Calculated properties

| Crystal | Space group | System | Theory | Remark | Result | expt. |
|---|---|---|---|---|---|---|
| delta-NbN | - | - | GGA-PBE | doubtful | average vF 8.410 10⁵ m/s | - |
| TiSn3S8 | R-3m | +2% uniaxial strain along [11-20] | PET-MAD-S 1.6 (machine-learned potential) | - | cell volume per atom 23.1 Å^3/atom | - |
| YAlO3 | Pm-3m | on the lattice of LaAlO3 | r²SCAN | - | lowest q = 0 optical phonon frequency ν_opt (minus sign if imaginary) -140.5 cm⁻¹ | - |
| TiZrSrBaO6 | P42/mmc | - | MACE-MPA-0 (machine-learned potential) | - | cell volume per atom 13.8 Å^3/atom | - |
| L12 Ag3Mg | - | biaxially strained by +1.5% in the (001) plane | MACE-MPA-0 (machine-learned potential) | - | cell volume per atom 18.2 Å^3/atom | unstrained Ag3Mg (Pm-3m): volume = 17.34 Å³/atom (diffraction) |
| Al2YLaO6 | R32 | - | GGA-PBE | - | cell volume per atom 10.8 Å^3/atom | - |
| ZnCdO2 | I41/amd | - | GGA-PBEsol | - | calculated bandgap energy 0.00 eV | - |
| Nb | Im-3m | - | CHGNet 0.3.0 (machine-learned potential) | - | speed of sound (longitudinal, polycrystalline) 4.161 km/s; S-wave velocity of the polycrystalline material 1.073 km/s; Debye temperature (elastic) 138.0 K | longitudinal speed of sound = 5068 m/s, or 5.068 km/s (293 K), transverse speed of sound = 2090 m/s, Debye temperature = 275 K (bcc, 298 K) |